Simulation summary

compound  space group  case  theory  remark  result  measured
tungsten diphosphide  Cmc21, No. 36  -  GGA-PBEsol  -  lattice constant a 3.147 Å; lattice constant b 11.14 Å; lattice constant c 4.957 Å  a = 3.168, b = 11.165, c = 4.975 Å (295 K, X-ray diffraction, on the paper's own axes)
GaPdBaGe2  Fmm2, No. 42  -  BEEF-vdW  -  density of states within about 0.4 eV of the Fermi level 0.392 states/eV per atom  -
GaZn2AuBa  I4mm, No. 107  -  HSE  -  density of states within about 0.4 eV of the Fermi level 0.404 states/eV per atom  -
IrLaCa2Sr  P2/m, No. 10  -  GGA-PBEsol  -  density of states within about 0.4 eV of the Fermi level 0.743 states/eV per atom  -
zircon-type yttrium chromate(V)  -  -  GAM  -  density of states within about 0.4 eV of the Fermi level 0.408 states/eV per atom; spin polarisation near the Fermi level 99.21 %; largest spin moment on one atom 1.069 μB  -
W5Ta4  I4/mmm, No. 139  substitutional vanadium on the W site (next to 8 W), site fraction 1/15  r²SCAN  -  density of states within about 0.4 eV of the Fermi level 0.735 states/eV per atom  -
Pd2Eu5  C2/c, No. 15  (001) face, d_slab = 7.6 Å  r²SCAN  -  net moment 5.25 μB per atom  -
In4AuAg5Sb4  P-1, No. 2  -  vdW-DF-C09  doubtful: the cells may differ in a second way, such as a distortion that only some of them made, so their differences needn't come from the stated change  density of states within about 0.4 eV of the Fermi level 0.347 states/eV per atom  -
magnesium oxide  Fm-3m, No. 225  point defect Ni_Mg, site fraction 1/27  GGA-PBEsol  -  net spin moment of the cell 2 μB; largest spin moment on one atom 1.550 μB  -
double perovskite RuNiLa2O6  -  (010) face, d_slab = 8.5 Å  r²SCAN+rVV10  doubtful: it includes the strain energy of another functional's geometry  surface energy 1.60 J/m²  -
YAB (Al3YB4O12)  -  -  r²SCAN  -  lattice constant a 9.286 Å; lattice constant c 7.224 Å  a = 9.295, c = 7.243 Å (huntite type, single crystal, X-ray diffraction)
GaNiRuV  I-4m2, No. 119  (100) face, d_slab = 3.8 Å  LDA  -  density of states within about 0.2 eV of the Fermi level 0.774 states/eV per atom  -
CdTlF2Cl  P4mm, No. 99  neutral point defect H_i, pure-element reservoirs, 30-atom supercell  r²SCAN+rVV10  -  defect formation energy 2.01 eV  -
Pt3Pd9Nb4  Cm, No. 8  -  r²SCAN  -  volume 15.4 Å³ per atom  -
Ta4Hf3C7  P-1, No. 2  point defect Sc_Hf (site 2 of 2), site fraction 1/6  GGA-PBEsol  -  density of states within about 0.4 eV of the Fermi level 0.263 states/eV per atom  -
Fe3V2Si  P63/mmc, No. 194  (10-10) face, d_slab = 4.0 Å  r²SCAN  doubtful  density of states within about 0.2 eV of the Fermi level 0.666 states/eV per atom; spin polarisation near the Fermi level -5.15 %; largest spin moment on one atom 3.161 μB  -